{"compound": "Cs2 Sb1(100) surface", "space_group": "Pnma", "system": "16.0 Å thick film", "method": "r²SCAN+D3(BJ)-ATM", "ionization potential [eV]": 1.31}
{"compound": "Al1 Ga1 La1 Pd1", "space_group": "R3m", "method": "LDA", "density of states within about 0.2 eV of the Fermi level [states/eV per atom]": 0.675, "mean Fermi velocity [10⁵ m/s]": 3.768}
{"compound": "Al4 Co1 Ge2 Sc2", "space_group": "I4/mmm", "system": "Ge-site In (In_Ge), substituted fraction x = 1/8", "method": "PBEsol", "substitution energy [eV]": 1.04}
{"compound": "Ag1 Cu1 Ge1 Te4 Zn1", "space_group": "I-4", "system": "Ag-site Pb (Pb_Ag), substituted fraction x = 1/4", "method": "r²SCAN+SOC", "remark": "doubtful: it includes the strain energy of another functional's geometry", "substitution energy [eV]": 0.95}
{"compound": "Al1 B4 Mo1", "space_group": "Immm", "system": "B-site S (S_B), substituted fraction x = 1/16", "method": "r2SCAN", "lattice constant a [Å]": 2.981, "lattice constant b [Å]": 5.229, "lattice constant c [Å]": 7.215, "mean distance from the doped site to its 3 nearest neighbours [Å]": 1.928, "change in volume per atom [%]": 8.959}
{"compound": "Pd1 Sn2 Zr6", "space_group": "P31m", "system": "neutral Sn vacancy (V_Sn), 27 atoms/cell", "method": "HSE06", "density of states within about 0.4 eV of the Fermi level [states/eV per atom]": 0.740}
{"compound": "Mg1 Pb6 S7(100) surface", "space_group": "C2/m", "system": "12.9 Å thick film", "method": "r2SCAN", "ionization potential [eV]": 4.69}
{"compound": "Mg2 O4 Si1", "space_group": "P-3m1", "system": "Mg-site Rh (Rh_Mg) (site 1 of 2), substituted fraction x = 1/12", "method": "HSE12", "theoretical gap between filled and empty levels [eV]": 3.102, "net spin moment of the cell [μB]": 1, "largest spin moment on one atom [μB]": 0.852}
{"compound": "Ag1 Au4 Ca2 Ga3", "space_group": "P-4m2", "system": "neutral Ga vacancy (V_Ga) (8-fold site), 30 atoms/cell", "method": "r2SCAN", "mean outward shift of the defect site's first shell of neighbours [Å]": 0.054, "largest shift of a host atom [Å]": 0.201}
{"compound": "MgZr3Sc3Sn", "space_group": "Pm", "method": "AM05", "remark": "doubtful: it includes the strain energy of another functional's geometry", "energy of mixing from MgZr6Sn and MgSc6Sn in the P-6m2 structure [meV/atom]": 31.43}
{"compound": "Cr2 Ge1 Mn1 Se6", "space_group": "R3", "method": "HSE06", "largest spin moment on one atom [μB]": 4.401}
{"compound": "Co1 Cr3", "space_group": "Pm-3n", "method": "r²SCAN+rVV10", "density of states within about 0.4 eV of the Fermi level [states/eV per atom]": 0.899, "spin polarisation near the Fermi level [%]": 4.71, "largest spin moment on one atom [μB]": 1.449}
{"compound": "Ta2W3CrN6", "space_group": "C2/m", "method": "PET-OMat-S (machine-learned potential)", "volume [Å³ per atom]": 10.1}
{"compound": "Al5 Rh1 Zr1", "space_group": "P4/mmm", "system": "Al-site Zn (Zn_Al) (12-fold site), dopant: Zn, 2.5%", "method": "r2SCAN", "density of states within about 0.4 eV of the Fermi level [states/eV per atom]": 0.280}
{"compound": "Ca1 P1 Pt3(100) surface", "space_group": "I4mm", "system": "8.0 Å thick film", "method": "HSE06", "density of states within about 0.2 eV of the Fermi level [states/eV per atom]": 0.303}
{"compound": "Rh1 Sn2(101) surface", "space_group": "I4/mcm", "system": "10.6 Å thick film", "method": "PBEsol", "surface energy [J/m²]": 1.00}
{"compound": "Hg1 S3 Se1 Zn3", "space_group": "P3m1", "system": "Zn-site Au (Au_Zn) (site 6 of 6), substituted fraction x = 1/18", "method": "PBEsol", "remark": "doubtful", "net spin moment of the cell [μB]": 0.287, "largest spin moment on one atom [μB]": 0.063}
{"compound": "Yb5Si3", "space_group": "P63/mcm", "system": "(10-11) surface, 9.5 Å film", "method": "PBEsol", "surface energy [J/m²]": 0.98}
{"compound": "Hg2SnGeAs2P2", "space_group": "C2", "method": "HSE06", "remark": "doubtful: it includes the strain energy of another functional's geometry", "energy of mixing from Hg2SnGeAs4 and Hg2SnGeP4 in the I-4 structure [meV/atom]": 8.834}
{"compound": "As1 Mo1 P1", "space_group": "C2/m", "system": "neutral As vacancy (V_As), 36 atoms/cell", "method": "r2SCAN", "density of states within about 0.4 eV of the Fermi level [states/eV per atom]": 0.385}
{"compound": "zircon LuVO4", "method": "HSE06+BSE", "reflectance at 589 nm [%]": 13.66, "refractive index at 589 nm": 2.172}
{"compound": "Pt2 S2 Se4 Zr1", "space_group": "Cm", "system": "sheet, 4 monolayers", "method": "TASK", "theoretical smallest direct gap [eV]": 1.269}
{"compound": "orthorhombic BiFeO3(100) surface", "system": "8.3 Å thick film", "method": "PBEsol", "remark": "not the ground state", "net moment [μB per atom]": 0.72}
{"compound": "Be2 Hg1 Te4 Zn1(11-20) surface", "space_group": "P3m1", "system": "10.4 Å thick film", "method": "r2SCAN", "theoretical band gap [eV]": 1.72}
{"compound": "Al1 Cu1 Pd2(100) surface", "space_group": "I4/mmm", "system": "6.0 Å thick film", "method": "r²SCAN+D3(BJ)-ATM", "surface energy [J/m²]": 1.90}
{"compound": "scheelite-type LiBiF4", "system": "F-site O (O_F), substituted fraction x = 1/16", "method": "DD-r²SCANH", "remark": "doubtful", "theoretical widest gap near the Fermi level [eV]": 3.925}
{"compound": "CsCuS4", "space_group": "P212121", "system": "Ag substituting for Cu, 12.5% Ag", "method": "HSE06", "theoretical widest gap near the Fermi level [eV]": 2.893, "theoretical gap between filled and empty levels [eV]": 2.893}
{"compound": "Ag1 Ca4 Pt3(10-10) surface", "space_group": "R-3m", "system": "7.1 Å thick film", "method": "vdW-DF2", "density of states within about 0.2 eV of the Fermi level [states/eV per atom]": 0.297}
{"compound": "Co3 Fe1 Mg2", "space_group": "R-3m", "system": "Co-site Ni (Ni_Co), substituted fraction x = 1/12", "method": "MACE-MPA-0 (machine-learned potential)", "substitution energy [eV]": -0.19}
{"compound": "orthorhombic MgSiN2", "system": "N-site Se (Se_N) (site 2 of 2), dopant: Se, 3.12%", "method": "r2SCAN", "theoretical widest gap near the Fermi level [eV]": 2.744, "theoretical gap between filled and empty levels [eV]": 1.348, "lab value": "undoped MgSiN2 (wurtzite-type superstructure, orthorhombic, Pna21): band gap = 5.6 eV (powder, X-ray absorption and emission spectroscopy)"}
{"compound": "MgRhNiIn", "space_group": "F-43m", "system": "(110) surface, 6.6 Å film", "method": "r²SCAN+rVV10", "density of states within about 0.2 eV of the Fermi level [states/eV per atom]": 0.431}
{"compound": "Ge1 Rh1 Ti1", "system": "(11-20) film, thickness ≈ 9 Å, indices referred to the ordered cell, Co substituted for the outermost Rh", "method": "PBEsol", "density of states within about 0.2 eV of the Fermi level [states/eV per atom]": 0.856, "spin polarisation near the Fermi level [%]": -1.85, "largest spin moment on one atom [μB]": 0.786}